Simulation summary

K2TaNbO6 in Amm2, No. 38, ε_biax = +1.5% in the (001) plane, all other strains zero
functional: PBE
theoretical bandgap energy: 1.76 eV
lab value: unstrained KTa0.5Nb0.5O3 (alloy): band gap = 3.6 eV

Ni3Zn3Sn2 in Pmm2, No. 25, +1% [001] uniaxial strain
functional: MACE-MPA-0 (machine-learned potential)
elastic strain energy: 0.220 meV per atom
uniaxial stress (tension positive): 0.451 GPa

SnGe3Si2P8 in Pm, No. 6
functional: LDA
remark: doubtful: it includes the strain energy of another functional's geometry
formation enthalpy: 0.17 eV/atom

GaAlN2 in P3m1
functional: GLLB-SC
harmonic mean of the directional hole effective masses: 0.915 m₀

Cs4PF in Pmn2_1, No. 31, (001) biaxial strain, ε = +1.5%
functional: PBEsol
theoretical bandgap energy: 0.00 eV

D022-TiGa3
functional: PBEsol
lattice parameter a: 3.743 Å
lattice constant c: 8.671 Å
ρ: 7.026 g/cm³
mean nearest-neighbour (NN) spacing: 2.647 Å
d_min(Ga–first shell): 2.647 Å
distance from Ga to its farthest first-shell neighbor: 2.864 Å
lab value: a = 3.789, c = 8.734 Å (D022)

SnSi7 in P-43m, +0.5% biaxial strain in the (001) plane
functional: optB88-vdW
mean atomic volume: 22.3 Å^3/atom

Mg3P2 in P-3m1, No. 164, (0001) biaxial strain, ε = +0.5%
functional: PBEsol
relative change in the (0001) interplanar spacing: -0.321 %

Ga4N3As in P3m1, No. 156
functional: PBEsol
D(E) averaged from about 0.2 eV below to about 0.2 eV above EF: 0.162 states/eV per atom

TiSiO4 in C2, No. 5
functional: rigid-ion Morse (force field)
mean atomic volume: 20.0 Å^3/atom

Al2SeS, ultrathin sheet
functional: CHGNet 0.3.0 (machine-learned potential)
lowest optical phonon frequency at Γ (imaginary shown as negative): -35.03 cm^-1

Ta2O5 in Pbam, No. 55, under +2.4% shear between [100] and [010]
functional: PBEsol
electron effective mass m*: 0.69 m₀

Ga5AlAs6 in P3m1, No. 156, +1.6% [1-100] uniaxial strain
functional: PBE
lattice parameter a: 4.120 Å
lattice constant c: 19.89 Å
ρ: 4.734 g/cm³
mean nearest-neighbour (NN) spacing: 2.494 Å
d_min(Al–first shell): 2.483 Å
distance from Al to its farthest first-shell neighbor: 2.506 Å

Cu2HgSiS4 in I-4, No. 82, constrained to the Cu2HgSiSe4 lattice
functional: PBEsol
theoretical bandgap energy: 0.00 eV

MnSnNP in P3m1, -1% uniaxial strain along [1-100]
functional: MACE-MPA-0 (machine-learned potential)
mean atomic volume: 16.7 Å^3/atom

KPS3 in C2/m, No. 12
functional: PET-OMat-S (machine-learned potential)
mean atomic volume: 29.1 Å^3/atom

Sn2S3Se in P3m1, No. 156
functional: r2SCAN+D3(BJ)
mean atomic volume: 23.7 Å^3/atom

auricupride (AuCu3), under 8 GPa
functional: MACE-MPA-0 (machine-learned potential)
mean atomic volume: 12.9 Å^3/atom
lab value: AuCu3 (Pm-3m) at ambient pressure: volume = 13.08 Å³/atom (diffraction)

Mo2Co in Fm-3m, No. 225, under 4.5 GPa
functional: PBEsol
theoretical bandgap energy: 0.00 eV

TiSiC2 in P3m1, No. 156, (0001) biaxial strain, ε = +0.75%
functional: PBEsol
lowest optical phonon frequency at Γ (imaginary shown as negative): 205.3 cm^-1

Hf2SSe3 in P3m1, No. 156, (0001) biaxial strain, ε = -0.5%
functional: LDA
elastic strain energy: 0.649 meV per atom
avg. in-plane stress (+ = tension): -0.649 GPa

Cd2AsBr in R-3m, No. 166
functional: MACE-MPA-0 (machine-learned potential)
mean atomic volume: 26.1 Å^3/atom

Al5InN4As2 in Cm, No. 8, -1.2% [001] uniaxial strain
functional: RPBE
D(E) averaged from about 0.4 eV below to about 0.4 eV above EF: 0.044 states/eV per atom

GeBiSbTe4, ultrathin sheet, under an in-plane biaxial strain of +1%
functional: r2SCAN+rVV10
remark: doubtful: it includes the strain energy of another functional's geometry
elastic strain energy: 5.132 meV per atom